Calculated properties

NbZrCN (space group R3m, rhombohedral)
functional: DFT (PBEsol)
remark: without LO-TO splitting
highest optical phonon frequency at Γ: 627 cm-1

4Hb-TaS2 (space group P63/mmc, hexagonal), (0001) in-plane biaxial strain of -0.5%
functional: r2SCAN+D3(BJ)
remark: without LO-TO splitting
highest optical phonon frequency at Γ: 402 cm-1
lab value: unstrained TaS2 (2H, P63/mmc): highest zone-centre phonon = 400 cm⁻¹ (Raman spectroscopy)

SiGe (space group P-6m2, hexagonal), strained +3.6% in shear between [0001] and [11-20]
functional: DFT (LDA)
remark: without LO-TO splitting
highest optical phonon frequency at Γ: 464 cm-1
lab value: Si0.5Ge0.5 (diamond-type random alloy, Fd-3m): highest zone-centre phonon = 490 cm⁻¹ (film, 300 K, Raman scattering)

Cd3ZnO4 (space group P-43m, cubic), (110) in-plane biaxial strain of -1%
functional: hybrid DFT (HSE06)
remark: without LO-TO splitting
highest optical phonon frequency at Γ: 517 cm-1